Compound & Symmetry & Case & experiment & Theory & Remark & Result \\
\hline
ZrHf2S2Se4 & C2/m & -1% biaxial strain in the (001) plane & - & DD-RSH-CAM & - & calculated minimum direct energy gap 1.500 eV \\
potassium gold bromide K5AuBr4 & C2/m & on the lattice of K5AuCl4 & - & GW (G₀W₀@HSE06) & - & calculated minimum direct energy gap 5.932 eV \\
potassium aluminum hydride K2AlH5 & P4/mmm & - & - & GW (G₀W₀@r²SCAN) & - & calculated minimum direct energy gap 5.242 eV \\
lithium cadmium lead bromide Li2CdPbBr6 & R3 & - & - & hybrid DFT (HSE06) & - & calculated minimum direct energy gap 4.137 eV \\
Mg2Cd3SeTe4 & R3m & +2.4% biaxial strain in the (10-10) plane, other dimensions held & - & BLYP & - & calculated minimum direct energy gap 0.458 eV \\
Cd4SeTe3 & Pm & -1.5% biaxial strain in the (001) plane & - & BLYP & - & calculated minimum direct energy gap 0.385 eV \\
MgCd2WO6 & R3 & - & - & GW (G₀W₀@HSE06) & - & calculated minimum direct energy gap 4.514 eV \\
cesium lanthanum sulfide CsLaS2 & R3m & - & - & DFT (r2SCAN) & - & calculated minimum direct energy gap 3.186 eV \\
ZrSSe & P3m1 & +3% biaxial strain in the (0001) plane, other dimensions held & - & HSE12s & - & calculated minimum direct energy gap 2.037 eV \\
HfTi2S6 & P-31m & -1% biaxial strain in the (0001) plane & - & rVV10 & - & calculated minimum direct energy gap 0.727 eV \\
BaBTe3 & P1 & - & - & hybrid DFT (HSE06) & - & calculated minimum direct energy gap 1.380 eV \\
MoSTe & Cm & +3% uniaxial strain along [010], other dimensions held & - & rVV10 & - & calculated minimum direct energy gap 0.935 eV \\
C2HgN2 & I-42d & - & - & HSE06+D3(BJ) & - & calculated minimum direct energy gap 6.381 eV \\
zinc blende CdSe & F-43m & +2% uniaxial strain along [110] & unstrained CdSe (sphalerite, F-43m): band gap = 1.7 eV (300 K, direct) & DFT (r2SCAN) & - & calculated minimum direct energy gap 0.961 eV \\
Sn3GeSi & R3m & +3.6% shear strain between [1-100] and [0001] & - & HISS & - & calculated minimum direct energy gap 0.262 eV; total energy per atom referenced to zero strain 4.310 meV per atom; τ 1.310 GPa \\
SrGa4O7 & C2/c & +1.6% uniaxial strain along [001], other dimensions held & - & DFT (PBEsol) & - & calculated minimum direct energy gap 2.551 eV \\
CaPtAs2O8 & C2/m & - & - & TPSSh & - & calculated minimum direct energy gap 2.846 eV \\
beryllium copper tin telluride BeCu2SnTe4 & I-4 & -0.8% uniaxial strain along [100] & - & HISS & - & calculated minimum direct energy gap 1.485 eV; total energy per atom referenced to zero strain 0.277 meV per atom; σ (uniaxial, tension positive) -0.409 GPa \\
calcium indium oxide CaIn2O4 & Cmcm & +1.5% biaxial strain in the (100) plane, other dimensions held & unstrained CaIn2O4 (orthorhombic, Pnma): band gap = 3.88 eV (powder, diffuse reflectance) & mTASK & - & calculated minimum direct energy gap 3.217 eV \\
thallium barium tin telluride Tl2BaSn2Te4 & C2/m & - & - & DFT (r2SCAN) & - & calculated minimum direct energy gap 0.999 eV \\
scandium gallium aluminum nitride ScGaAlN3 & I4mm & at 2.5 GPa & - & hybrid DFT (HSE06) & - & calculated minimum direct energy gap 1.974 eV \\
beryllium zinc telluride BeZnTe2 & P-4m2 & +1.5% uniaxial strain along [001], other dimensions held & - & DSH & - & calculated minimum direct energy gap 3.036 eV \\
lithium yttrium telluride LiYTe2 & I41/amd & - & - & WC & - & calculated minimum direct energy gap 0.860 eV \\
MoSiGe & P3212 & +1.5% biaxial strain in the (0001) plane & - & TASK & doubtful: the gap is so narrow that the bands may be crossed or inverted & calculated minimum direct energy gap 0.504 eV \\
GaSeBr & P21/m & on the lattice of GaSeCl & - & HSE06+D3 & - & calculated minimum direct energy gap 3.192 eV \\
OsSi4P4 & P1 & +3% uniaxial strain along [010] & - & HISS & - & calculated minimum direct energy gap 2.897 eV \\
Sb2Se2Te & R-3m & - & - & HSE06+D3(BJ) & - & calculated minimum direct energy gap 0.751 eV \\
Hg2Cu4SiGeS8 & Pm & +1% uniaxial strain along [100], other dimensions held & - & CAM-B3LYP & - & calculated minimum direct energy gap 4.249 eV \\
CaFe2S4 & I4/m & - & - & evGW0@r²SCAN & - & calculated minimum direct energy gap 3.579 eV \\
potassium scandium niobium oxide K3ScNb2O8 & P-3m1 & on the lattice of K3LuNb2O8 & - & DFT (PBEsol) & - & calculated minimum direct energy gap 4.068 eV \\
Ga4CdP4S & R3m & - & - & DD-PBE0 & - & calculated minimum direct energy gap 2.171 eV \\
Zn3Mg3S2Se4 & Cm & +1% uniaxial strain along [010] & - & hybrid DFT (HSE06) & - & calculated minimum direct energy gap 3.039 eV; total energy per atom referenced to zero strain 0.473 meV per atom; σ (uniaxial, tension positive) 0.641 GPa \\